| compound | space group | method | mean atomic volume [Å³/atom] | experimental value |
|---|---|---|---|---|
| BaLa2In2 | P4/mbm | DFT-r2SCAN | 34.2 | - |
| Rb2Pu2ZrTe6 | C2/m | r2SCAN+rVV10 | 39.4 | - |
| Y5Mg4Ru | P4/mmm | DFT-r2SCAN | 25.9 | - |
| AcLiO8W2 | #2 | DFT-r2SCAN | 14.0 | - |
| Ag2Au4Zn5 | #10 | DFT-r2SCAN | 16.4 | - |
| CuSc6Zn5 | #65 | DFT-r2SCAN | 18.2 | - |
| Ra3PbS4 | Pmmm | r2SCAN+rVV10 | 33.3 | - |
| InNiSe3Zr | #11 | DFT-r2SCAN | 23.8 | - |
| CoMgY | #12 | DFT-r2SCAN | 21.8 | - |
| CuSc3Zn3 | #44 | DFT-r2SCAN | 17.9 | - |
| GeOSr3 | #74 | r2SCAN+rVV10 | 25.4 | GeOSr3 (Pnma): volume = 25.73 Å³/atom (diffraction) |
| AgCl5CsZn | #15 | r2SCAN+rVV10 | 28.8 | - |
| AlCsP2S3Se4 | #5 | r2SCAN+rVV10 | 26.9 | - |
| Fe2Ge2Y | #139 | DFT-r2SCAN | 16.7 | - |
| AgSr6Zn | #139 | DFT-r2SCAN | 42.0 | - |
| Mg3Sc | #194 | DFT-r2SCAN | 22.8 | - |
| CdLa2O6Pd | #14 | DFT-r2SCAN | 13.6 | - |
| AgNiAuF6 | P-31c | r2SCAN+U | 14.2 | - |
| Cl2CuRb | #166 | r2SCAN+rVV10 | 38.8 | - |
| LaO2SbY | #107 | DFT-r2SCAN | 21.3 | - |
| Rh5SnP | P4/mmm | DFT-r2SCAN | 14.7 | - |
| BaO8PuV2 | #12 | r2SCAN+U | 17.1 | - |
| MnFe5Pt6 | Cmmm | DFT-r2SCAN | 14.0 | - |
| AgCo2Zn3 | #65 | DFT-r2SCAN | 13.3 | - |